First-principles data

## PdSn (space group No. 194)
DFT-r2SCAN results
average volume per atom: 20 A^3/atom
experimental value: PdSn (Pnma): volume 18.74 Å³/atom (diffraction)

## Hg2BeBr2Cl2 (space group C2)
r²SCAN+rVV10 results
formation energy per atom: -0.9 eV/atom

## Cu3PaTe4 (space group No. 215)
DFT-HSE06 results
calculated minimum direct band gap: 1.19 eV
calculated E_gap with SO coupling: 1.08 eV

## Pd2Cu8AgAu13 (space group No. 99)
DFT-r2SCAN results
G: 37 GPa
modulus of elasticity in tension: 102 GPa

## La3Mg3Ni2Al (space group No. 189)
DFT-PBEsol results
formation energy per atom: -0.2 eV/atom

## LiRhGeO4 (space group P4122)
DFT-HSE06 results
total magnetic moment per atom: 0.0 Bohr magnetons per atom

## Co3Cu2Si (space group No. 11), (001) surface
DFT-r2SCAN results
r2SCAN energy change on adsorption of H2O without dissociation: -0.41 eV

## K3TeF (space group Pm-3m)
DFT-r2SCAN results
hydrogenic donor ionization energy ED: 90.18 meV
aB* of a hydrogen-like donor: 10.7 Å
static relative permittivity εr screening a point charge: 8.0

## Pd6In2B (space group No. 186), (0001) surface, slab: large
RPBE results
DFT (RPBE) adsorption energy for C*: 4.15 eV
DFT-RPBE CH3 adsorption energy: 1.02 eV
E_ads(C) − E_ads(CH3) (RPBE): 3.12 eV

## CdZnS2 (space group No. 155), (10-14) surface
r²SCAN+rVV10 results
surface energy: 0.4 J/m^2

## Zn2Be2Se3S (space group No. 5)
HSE06 with spin-orbit coupling where it matters, at 300 K results
hole density-of-states effective mass (HSE06): 0.61 m₀

## HfGaAlGe (space group No. 119), (114) surface
DFT-r2SCAN results
surface energy: 1.1 J/m^2

## W5TcAs12 (space group No. 2)
DFT-r2SCAN results
formation energy per atom: -0.1 eV/atom

## Al4GeSb2Te (space group No. 121), (101) surface
r²SCAN+rVV10 results
surface energy: 0.8 J/m^2

## ZnBe2O3 (space group Cmc21)
DD-RSH-CAM with spin-orbit coupling results
calculated DD-RSH-CAM minimum direct gap minus fundamental gap: 0.00 eV

## NaLiWO4 (space group No. 91)
DFT-r2SCAN results
calculated minimum direct band gap: 5.48 eV

## Cs3Ta2As4O12Cl (space group No. 11)
r²SCAN0 results
calculated band gap: 5.4 eV

## MgNiIr (space group No. 74)
DFT-PBEsol results
formation energy per atom: -0.2 eV/atom

## Y2Au (space group No. 62), (210) surface
DFT-r2SCAN results
workfunction: 3.4 eV

## M'-gadolinium orthotantalate
HSE06, on the structure from r²SCAN, of the electrons alone, at long wavelengths results
birefringence δ: 0.098
index of refraction (n): 2.041

## Ga4As3N (space group No. 215)
DFT-r2SCAN results
average volume per atom: 19 A^3/atom

## Fe2Sn (space group No. 166)
DFT-r2SCAN results
G: 51 GPa
modulus of elasticity in tension: 133 GPa

## Ba4Ge3O10 (space group No. 5)
DFT-r2SCAN results
weighted surface energy γ̄ (Wulff shape): 0.60 J/m^2
flatness of the Wulff construction: 1.43

## HfTa2C2 (space group No. 71)
DFT-r2SCAN results
average volume per atom: 14 A^3/atom